| compound | symmetry | case | method | remark | result | lab value |
|---|---|---|---|---|---|---|
| Co2Hf4SbSn | P-1, no. 2 | - | GGA-PBEsol | - | N(E) within ~0.4 eV of E_F 0.759 states/eV per atom; Hf2CoSn–Hf2CoSb mixing energy (P21/m endmembers as reference) 2.252 meV atom⁻¹ | - |
| GaAl5N6 | P3m1 | neutral Al-on-Ga antisite, 48-atom cell, from the pure elements | r2SCAN meta-GGA | - | defect formation enthalpy ΔH_f -2.08 eV | - |
| Se4Sn3 | C2/m, no. 12 | (001) slab, 6.2 Å thick layer | HSE06 hybrid DFT | - | EA 3.78 eV | - |
| Br3F3Ti2 | Amm2, no. 38 | - | DFT-LDA | - | V/N 21.5 A^3/atom | - |
| Ga3LaMg9 | P-1, no. 2 | silver at the magnesium position (12-fold site), site fraction 1/18 | SG4 | - | N(E) within ~0.4 eV of E_F 0.388 states/eV per atom | - |
| Ti3TlC | Pm-3m | - | vdW-DF-cx | - | V/N 15.1 A^3/atom | - |
| β-Al2TiO5 | Cmcm | Cr substituting for Al, 12.5% Cr | DFT-LDA | - | calculated HOMO-LUMO energy gap ΔE_HL 1.173 eV | - |
| InS2Sc4Se | P2/m, no. 10 | - | r2SCAN meta-GGA | - | a-axis lattice constant 6.699 angstrom; length of lattice vector b 3.706 angstrom; lattice parameter c 6.799 angstrom; mass density 4.531 g cm⁻³; average nearest-neighbor distance ⟨d_NN⟩ 2.659 angstrom; mean In–neighbor distance (6 nearest neighbors) 2.834 angstrom | - |
| PRhS | P213, no. 198 | - | HSE06 hybrid DFT | - | ΔE_f -0.97 eV/atom | - |
| In2Pd4Ti3 | P-3m1, no. 164 | (10-10) slab, 3.8 Å thick layer | HSE06 hybrid DFT | - | calculated VBM–CBM gap 0.00 eV | - |
| CrPd3Ti4 | P4/mmm, no. 123 | - | PBEsol+SOC | - | N(E) within ~0.2 eV of E_F 1.170 states/eV per atom | - |
| TeTl | C2/c, no. 15 | - | rev-vdW-DF2 | doubtful | N(E) within ~0.4 eV of E_F 0.286 states/eV per atom | - |
| GaNi4Pt4 | I4/mmm, no. 139 | (100) slab, 7.8 Å thick layer | GAM | - | N(E) within ~0.2 eV of E_F 1.336 states/eV per atom; spin polarization P close to the Fermi level -67.54 %; maximum site-projected spin moment 0.694 μ_B | - |
| Nb6Ta5Ti | Immm, no. 71 | - | rMS-RPBEl | doubtful: it includes the strain energy of another functional's geometry | ΔE_f 0.01 eV/atom | - |
| PtTa8 | I4/mmm, no. 139 | - | r2SCAN+SOC | - | N(E) within ~0.2 eV of E_F 0.702 states/eV per atom | - |
| AlSZr3 | Cmcm, no. 63 | neutral sulfur-on-aluminum antisite, cell size N_atoms = 30 | r2SCAN meta-GGA | - | N(E) within ~0.4 eV of E_F 0.571 states/eV per atom | - |
| NbTi2Zn | I4/mmm, no. 139 | - | GGA-PBEsol | without LO-TO splitting | highest Γ-point phonon frequency 276 1/cm | - |
| BaSr2Zn4 | Immm, no. 71 | (100) slab, 6.6 Å thick layer | r2SCAN+SOC | - | work function 2.97 eV | - |
| ordered InP0.6As0.4 | C2, no. 5 | (100) slab, 14.1 Å thick layer | HSE06 hybrid DFT | - | calculated VBM–CBM gap 1.46 eV | InP0.6As0.4 (alloy, F-43m): band gap 0.93 eV (film, 4 K, photoluminescence) |
| Co3Ti4W | P4/mmm, no. 123 | - | BEEF-vdW | - | N(E) within ~0.2 eV of E_F 0.997 states/eV per atom | - |
| ordered Sc2Mg0.5Cd0.5S4 | F-43m, no. 216 | - | GGA-PBEsol | - | ΔE_f -1.72 eV/atom | - |
| AuIn3Pd12 | P4/mmm, no. 123 | zinc at the indium position (site 2 of 2), site fraction 1/6 | r2SCAN+SOC | - | N(E) within ~0.4 eV of E_F 0.773 states/eV per atom | - |
| AgInZrTe3 | P21/m | (010) surface, 4.1 Å film | HSE06 hybrid DFT | - | calculated direct gap E_g,dir 1.684 eV | - |
| In8P3Sb5 | R3m | neutral P vacancy (site 3 of 3), 48-atom cell, from the pure elements | mBEEF | doubtful: it includes the strain energy of another functional's geometry | defect formation enthalpy ΔH_f 2.54 eV | - |
| C2S2YZr3 | P3m1, no. 156 | (11-20) slab, 3.4 Å thick layer | r2SCAN meta-GGA | - | work function 3.26 eV | - |
| HfNTi | P3m1, no. 156 | neutral native titanium interstitial, 27-atom supercell, elemental reference states | SG4 | doubtful: it includes the strain energy of another functional's geometry | defect formation enthalpy ΔH_f 3.44 eV | - |
| AuRhV3 | I4mm, no. 107 | cobalt at the rhodium position, site fraction 1/5 | r2SCAN meta-GGA | - | N(E) within ~0.4 eV of E_F 0.856 states/eV per atom | - |
| Rh2WO6 | P42/mnm | (001) surface, 18.0 Å film | r2SCAN meta-GGA | - | surface energy 1.65 J/m² | - |
| BaCoSi2 | Pmmn, no. 59 | - | DFT-LDA | - | N(E) within ~0.2 eV of E_F 0.545 states/eV per atom | - |
| Li2IrI2Br4 | C2/m | - | HSE06+D3(BJ) | - | V/N 25.1 A^3/atom | - |
| Ni5Pt2 | C2/m, no. 12 | (001) slab, 11.3 Å thick layer | GGA-PBEsol | - | average nearest-neighbor distance ⟨d_NN⟩ 2.442 angstrom; film thickness measured between the outermost atomic centers 10.24 angstrom; minimum interatomic distance 2.398 angstrom | - |
| Co2Hf2In | P4/mbm, no. 127 | - | PET-OMat-S (machine-learned potential) | - | Voigt–Reuss–Hill shear modulus 56.59 GPa; modulus of elasticity (Hill average) 148.9 GPa; elastic tensor component C11 197.4 GPa; elastic tensor component C12 91.47 GPa; elastic tensor component C13 110.1 GPa; elastic tensor component C33 198.9 GPa | - |